Computed values

Q: What does PBEsol give for Zn2SSe (P-4m2, tetragonal) (-3% biaxial strain parallel to (001))?
A: The computed minimum direct energy gap is 1.544 eV.

Task: estimate the HSE06@PBE result for GaAl2N3 (I4/mmm, tetragonal).
Answer: computed minimum direct energy gap 4.806 eV
As measured, GaAl2N3 (alloy, P63mc) has a band gap of 4.87 eV (film, optical transmittance and reflectance).

Q: What does GW (G0W0@LDA) give for InP (under uniaxial strain of -0.75% in the [001] direction)?
A: The computed minimum direct energy gap is 1.226 eV.
Experimentally, unstrained InP (cubic (-43m), F-43m) has a band gap of 1.35 eV.

Q: What does PBEsol0 give for In2AlAs2Sb (I-4m2, tetragonal)?
A: The computed minimum direct energy gap is 1.147 eV.

Task: estimate the PBE0@PBE result for AlBN2 (R3m, rhombohedral).
Answer: computed minimum direct energy gap 6.026 eV

Task: estimate the PBE result for Li3Bi (Fm-3m, cubic) (at the lattice parameters of Li3Sb).
Answer: computed minimum direct energy gap 1.392 eV

Q: What does GW (G0W0@PBE) give for NaCl-type NaBr (-0.5% biaxial strain parallel to (110))?
A: The computed minimum direct energy gap is 6.622 eV.
Experiment gives unstrained NaBr (Fm-3m) a band gap of 7.1 eV.

Task: estimate the GW (G0W0@PBE) result for 3C-SiC (F-43m, cubic) (uniaxial [111] strain of +4.5%, laterally clamped).
Answer: computed minimum direct energy gap 5.244 eV
As measured, unstrained SiC (3C, F-43m) has a smallest direct gap of 5.8 eV (X5v-X1c critical point transition, assigned with band calculation, reflectivity).

Q: What does HSE06@PBE give for hexagonal InGaO3 (at 9 gigapascals)?
A: The computed minimum direct energy gap is 3.784 eV.
Experiment gives InGaO3 (β-Ga2O3 type, C2/m) at ambient pressure a band gap of 3.3 eV (approximate).

Task: estimate the PBEsol result for cubic SrF2 (Fm-3m).
Answer: computed minimum direct energy gap 6.946 eV

Q: What does revPBE give for NaCl-type SrS (at 6 gigapascals)?
A: The computed minimum direct energy gap is 2.757 eV.
Measurements on SrS (NaCl type, Fm-3m) at ambient pressure find a smallest direct gap of 4.83 eV (single crystal, 2 K, direct gap at X point).

Q: What does revPBE give for CaZn2N2 (P-3m1)?
A: The computed minimum direct energy gap is 0.872 eV.
In the lab, it shows a band gap of 1.9 eV (crystalline CaZn2N2, powder, 300 K, optical absorption).

Task: estimate the PBEsol result for CaMg2Bi2 (P-3m1, trigonal).
Answer: computed minimum direct energy gap 0.510 eV

Q: What does PBEsol0 give for Pb2MgWO6 (Fm-3m, cubic)?
A: The computed minimum direct energy gap is 4.636 eV.

Task: estimate the MS2 result for NaCaF3 (Pm-3m, cubic).
Answer: computed minimum direct energy gap 5.518 eV

Task: estimate the WC result for GaAl2NP2 (P3m1) (-0.75% biaxial strain in the (0001) plane) (remark: doubtful: the gap is so narrow that the bands may be crossed or inverted).
Answer: computed minimum direct energy gap 0.033 eV

Task: estimate the HSE06@PBE result for KO3Br (R3m, rhombohedral) (+1.2% biaxial strain parallel to (0001)).
Answer: computed minimum direct energy gap 5.071 eV

Task: estimate the HSE06@PBE result for Li2ZrN2 (P-3m1, trigonal) (under uniaxial strain of +2% in the [11-20] direction).
Answer: computed minimum direct energy gap 3.744 eV

Task: estimate the PBEsol result for Li2O (Fm-3m).
Answer: computed minimum direct energy gap 5.352 eV

Task: estimate the r2SCAN result for InGa2AlAs4 (I-42m).
Answer: computed minimum direct energy gap 0.999 eV

Task: estimate the HSE06@PBE result for zinc-blende GaAs (F-43m) (at 2 GPa).
Answer: computed minimum direct energy gap 1.501 eV
Experiment gives GaAs (F-43m) at ambient pressure a band gap of 1.42 eV (300 K).

Q: What does HSE06@PBE give for YPtSb (F-43m, cubic) (at 2 gigapascals)?
A: The computed minimum direct energy gap is 1.095 eV.
Experiment gives YPtSb (F-43m) at ambient pressure a band gap of 0.16 eV (high-temperature resistivity).

Q: What does r2SCAN give for MgGeN2 (R3m, rhombohedral) (+2.4% biaxial strain parallel to (0001))?
A: The computed minimum direct energy gap is 0.307 eV.
Experiment gives MgGeN2 (Pna21) a band gap of 4.28 eV (film, optical transmittance).

Task: estimate the GW (G0W0@PBE) result for CdZnS2 (P3m1).
Answer: computed minimum direct energy gap 2.420 eV

Task: estimate the LDA result for KLaTe2 (R-3m, rhombohedral).
Answer: computed minimum direct energy gap 2.011 eV

Task: estimate the HSE06 result for c-BN (at 8 gigapascals).
Answer: computed minimum direct energy gap 10.64 eV
Measurements on BN (hexagonal (layered), P63/mmc) find a smallest direct gap of 6.42 eV (film, 300 K, photocurrent excitation spectroscopy).

Q: What does HSE06 give for rosiaite (PbSb2O6) (at 3 gigapascals)?
A: The computed minimum direct energy gap is 3.522 eV.

Task: estimate the PBE0 result for AlB2N2P (P3m1) (-0.75% biaxial strain in the (0001) plane).
Answer: computed minimum direct energy gap 3.181 eV

Task: estimate the r2SCAN result for HfSiSe4 (I41/amd, tetragonal).
Answer: computed minimum direct energy gap 1.306 eV

Task: estimate the PBE result for hexagonal La2O2S (P-3m1) (+4.5% biaxial strain in the (0001) plane).
Answer: computed minimum direct energy gap 3.424 eV

Task: estimate the HSE06 result for SiGe (P-6m2, hexagonal) (-1.2% biaxial strain parallel to (10-10)).
Answer: computed minimum direct energy gap 1.014 eV

Task: estimate the PBEsol result for rock-salt KBr (Fm-3m, cubic).
Answer: computed minimum direct energy gap 4.364 eV
Measurements on KBr (Fm-3m) find a band gap of 7.5 eV.